DFT results

| Compound | Space group | Method | Bulk modulus [GPa] | Shear modulus [GPa] | Modulus of elasticity in tension [GPa] | experiment |
|---|---|---|---|---|---|---|
| Zr3CTe | Cmcm, orthorhombic | r2SCAN meta-GGA | 132 | 72 | 182 | - |
| Ti2WS8 | Pm, monoclinic | r²SCAN+rVV10 | 46 | 23 | 60 | - |
| La4Pt2Au | Fdd2 | r2SCAN meta-GGA | 57 | 9 | 26 | - |
| NaBeF3 | P21 | r²SCAN+rVV10 | 33 | 15 | 39 | - |
| Re2P | Pnma, orthorhombic | r2SCAN meta-GGA | 316 | 197 | 489 | bulk modulus = 304 GPa (powder) |
| Tl2HgS2 | P2_1/c, monoclinic | r2SCAN meta-GGA | 17 | 6 | 17 | - |
| Co2NiBe2B | Cmcm | r2SCAN meta-GGA | 247 | 153 | 380 | - |
| TlAcSe2 | R-3m | r2SCAN meta-GGA | 36 | 19 | 48 | - |